Computed values

compound	symmetry	case	functional	remark	result	experiment
Sr2ScTaO6	C2/c, No. 15	-	MACE-MPA-0 (machine-learned potential)	-	lowest optical phonon at the zone centre (negative if imaginary) -67.15 cm⁻¹	-
high quartz (SiO2)	-	[1-100] axis strained uniaxially by -3%	PBEsol	-	volume 14 Å³/atom	unstrained SiO2 (P6222): volume = 13.23 Å³/atom (diffraction)
glaserite-type K3NaCr2O8	-	(10-10) biaxial strain, ε = +1%	PBEsol	doubtful	hole mass (harmonic mean over directions) 4.458 m_e	-
FeSi-type RuSi	P2_13, No. 198	+3% (001) biaxial strain, out-of-plane dimension fixed	PBEsol	-	energy relative to the unstrained cell 32.77 meV/atom; mean in-plane stress, positive in tension 12.69 GPa	-
WHfS3Se	-	sheet, on the lattice of WMoS3Se	HSE06	-	calculated band gap 0.0 eV	-
Pd3P2S8	P-3m1, No. 164	-1.5% (0001) biaxial strain, out-of-plane dimension fixed	rev-vdW-DF2	-	hole mass (harmonic mean over directions) 1.089 m_e	-
Ta3VO10	Pm, No. 6	-	PBEsol	-	energy of formation -2.7 eV/atom	-
O3-NaCoO2	R-3m	-	PBE	-	mean electron mass 1.15 m_e	-